Calculated properties

Compound & Space group & System & Method & Result & expt. \\
\hline
ZrWO5 & I4mm & - & PBEsol & length of lattice vector a 5.298 Å; cell length c 9.716 Å; ρ$_{calc}$ 4.323 g cm⁻³; average distance from each atom to its closest neighbor 1.871 Å; d$_{min}$(O–first shell) 1.814 Å; d$_{max}$ from O to its first coordination shell 2.021 Å & - \\
rhombohedral CsNaCl2 & R-3m, #166 & biaxially strained by +1.5% in the (0001) plane & PBE & length of lattice vector a 4.510 Å; cell length c 22.46 Å; ρ$_{calc}$ 2.855 g cm⁻³; average distance from each atom to its closest neighbor 3.111 Å; d$_{min}$(Cl–first shell) 3.001 Å; d$_{max}$ from Cl to its first coordination shell 3.001 Å & - \\
TiZr$_2$Ta$_5$Si$_4$ & Cmm2, no. 35 & -3% uniaxial strain along [010] & r2SCAN & length of lattice vector a 5.153 Å; unit-cell parameter b 8.685 Å; cell length c 8.806 Å; ρ$_{calc}$ 10.51 g cm⁻³; average distance from each atom to its closest neighbor 2.626 Å; d$_{min}$(Si–first shell) 2.576 Å & - \\
T′-La$_2$PdO$_4$ & I4/mmm, no. 139 & - & r2SCAN & length of lattice vector a 4.066 Å; cell length c 12.56 Å; ρ$_{calc}$ 7.168 g cm⁻³; average distance from each atom to its closest neighbor 2.234 Å; d$_{min}$(La–first shell) 2.385 Å; d$_{max}$ from La to its first coordination shell 2.385 Å & a = 4.055, c = 12.62 Å (powder), density = 7.177 g/cm³ (powder, X-ray) \\
RuCoSi$_3$ & P$\bar{4}$c2, no. 116 & - & PBE & length of lattice vector a 5.522 Å; cell length c 8.666 Å & - \\
brownmillerite-type Sr$_2$In$_2$O$_5$ & - & -3% uniaxial strain along [001] & PBE & length of lattice vector a 16.14 Å; unit-cell parameter b 6.174 Å; cell length c 5.732 Å; ρ$_{calc}$ 5.640 g cm⁻³; average distance from each atom to its closest neighbor 2.178 Å; d$_{min}$(O–first shell) 2.046 Å & Sr2In2O5 (Ima2): a = 15.84, b = 6.049, c = 5.81 Å (diffraction, on the paper's own axes) \\
27R-SiC & R3m & +3% uniaxial strain along [0001] & PBEsol & length of lattice vector a 3.071 Å; cell length c 70.04 Å; ρ$_{calc}$ 3.143 g cm⁻³; average distance from each atom to its closest neighbor 1.892 Å; d$_{min}$(C–first shell) 1.891 Å; d$_{max}$ from C to its first coordination shell 1.938 Å & unstrained SiC (27R, R3m): a = 3.08, c = 68 Å, density = 3.21 g/cm³ \\
CdHgO2 & P4/mmm & - & PBEsol & length of lattice vector a 3.374 Å; cell length c 4.755 Å; ρ$_{calc}$ 10.58 g cm⁻³; average distance from each atom to its closest neighbor 2.378 Å & - \\
GeCO$_4$ & C2, no. 5 & at 5 GPa & PBE & length of lattice vector a 8.680 Å; unit-cell parameter b 5.270 Å; cell length c 6.533 Å; ρ$_{calc}$ 3.304 g cm⁻³; average distance from each atom to its closest neighbor 1.466 Å; d$_{min}$(Ge–first shell) 1.746 Å & - \\
K2TaVO6 & Amm2 & -0.75% biaxial strain in the (001) plane & PBEsol & length of lattice vector a 7.536 Å; unit-cell parameter b 5.612 Å; cell length c 5.757 Å; ρ$_{calc}$ 5.540 g cm⁻³; average distance from each atom to its closest neighbor 1.991 Å; d$_{min}$(K–first shell) 2.698 Å & - \\
Ga$_3$Al$_3$Sb$_3$Bi$_2$As & Cm, no. 8 & at 6 GPa & PBE & length of lattice vector a 7.340 Å; unit-cell parameter b 12.72 Å; cell length c 7.335 Å; ρ$_{calc}$ 5.902 g cm⁻³; average distance from each atom to its closest neighbor 2.537 Å; d$_{min}$(Al–first shell) 2.421 Å & - \\
Ga$_2$Al$_3$P$_5$ & I$\bar{4}$m2, no. 119 & at 3 GPa & PBE & length of lattice vector a 3.851 Å; cell length c 27.17 Å; ρ$_{calc}$ 3.092 g cm⁻³; average distance from each atom to its closest neighbor 2.355 Å; d$_{min}$(Al–first shell) 2.354 Å; d$_{max}$ from Al to its first coordination shell 2.357 Å & - \\
molybdenum(VI) oxide & Cmcm, no. 63 & - & rev-vdW-DF2 & length of lattice vector a 3.768 Å; unit-cell parameter b 14.42 Å; cell length c 3.748 Å; ρ$_{calc}$ 4.697 g cm⁻³; average distance from each atom to its closest neighbor 1.802 Å; d$_{min}$(Mo–first shell) 1.679 Å & MoO3 (molybdite, Pnma): density = 4.72 g/cm³ \\
WMo$_3$Ru$_{12}$ & Pmm2, no. 25 & -2% uniaxial strain along [001] & PBEsol & length of lattice vector a 4.330 Å; unit-cell parameter b 5.481 Å; cell length c 9.226 Å; ρ$_{calc}$ 12.78 g cm⁻³; average distance from each atom to its closest neighbor 2.665 Å; d$_{min}$(W–first shell) 2.674 Å & - \\
Hf$_2$Mo & P$\bar{3}$m1, no. 164 & at 1 GPa & PBE & length of lattice vector a 3.156 Å; cell length c 14.13 Å; ρ$_{calc}$ 12.34 g cm⁻³; average distance from each atom to its closest neighbor 2.882 Å; average nearest-neighbor distance at the 3-coordinate Mo site 2.584 Å & - \\
LaAuAl$_3$ & I4mm, no. 107 & at 3 GPa & PBEsol & length of lattice vector a 4.292 Å; cell length c 10.77 Å; ρ$_{calc}$ 6.982 g cm⁻³; average distance from each atom to its closest neighbor 2.633 Å; d$_{min}$(La–first shell) 3.193 Å; d$_{max}$ from La to its first coordination shell 3.915 Å & LaAuAl3 (I4mm) at ambient pressure: a = 4.366 Å (295 K) \\
SnSiC$_2$ & P6$_3$mc, no. 186 & -1% uniaxial strain along [0001] & PBE & length of lattice vector a 3.346 Å; cell length c 10.94 Å; ρ$_{calc}$ 5.349 g cm⁻³; average distance from each atom to its closest neighbor 1.960 Å; d$_{min}$(C–first shell) 1.859 Å; d$_{max}$ from C to its first coordination shell 2.199 Å & - \\
ThAl$_4$C$_4$ & I4/m, no. 87 & - & r2SCAN & length of lattice vector a 8.222 Å; cell length c 3.332 Å; ρ$_{calc}$ 5.720 g cm⁻³; average distance from each atom to its closest neighbor 2.065 Å & - \\
1T-PtSe2 & P-3m1 & -1% uniaxial strain along [1-100] & PBE+D3(BJ) & length of lattice vector a 3.748 Å; cell length c 4.829 Å; ρ$_{calc}$ 9.915 g cm⁻³; average distance from each atom to its closest neighbor 2.519 Å; d$_{min}$(Pt–first shell) 2.519 Å; d$_{max}$ from Pt to its first coordination shell 2.526 Å & unstrained PtSe2 (P-3m1): density = 9.53 g/cm³; unstrained PtSe2 (trigonal, C6, P-3m1): a = 3.724, c = 5.062 Å \\
Ti$_3$WIrCu$_5$ & Amm2, no. 38 & - & r2SCAN & length of lattice vector a 4.398 Å; unit-cell parameter b 4.383 Å; cell length c 14.24 Å; ρ$_{calc}$ 10.13 g cm⁻³; average distance from each atom to its closest neighbor 2.576 Å; d$_{min}$(Cu–first shell) 2.505 Å & - \\
Zr$_3$O & R$\bar{3}$c, no. 167 & +0.5% uniaxial strain along [0001] & PBE & length of lattice vector a 5.651 Å; cell length c 15.71 Å; ρ$_{calc}$ 6.645 g cm⁻³; average distance from each atom to its closest neighbor 2.276 Å; d$_{min}$(Zr–first shell) 2.276 Å; d$_{max}$ from Zr to its first coordination shell 2.276 Å & unstrained Zr3O (R-3c): a = 5.63, c = 15.592 Å (diffraction) \\
Si$_2$CGe & Cm, no. 8 & +2.4% uniaxial strain along [100] & PBEsol & length of lattice vector a 18.89 Å; unit-cell parameter b 3.387 Å; cell length c 6.011 Å; ρ$_{calc}$ 3.881 g cm⁻³; average distance from each atom to its closest neighbor 2.022 Å; d$_{min}$(Ge–first shell) 2.271 Å & - \\
LiFeOF$_2$ & C2/c, no. 15 & - & PBE+U & length of lattice vector a 9.756 Å; unit-cell parameter b 8.878 Å; cell length c 5.273 Å; conventional-cell β 98.60 ° & - \\
Zn$_2$Al$_3$ & C2/m, no. 12 & - & PBEsol & length of lattice vector a 9.283 Å; unit-cell parameter b 2.804 Å; cell length c 6.901 Å; ρ$_{calc}$ 4.526 g cm⁻³; average distance from each atom to its closest neighbor 2.778 Å; conventional-cell β 120.1 ° & - \\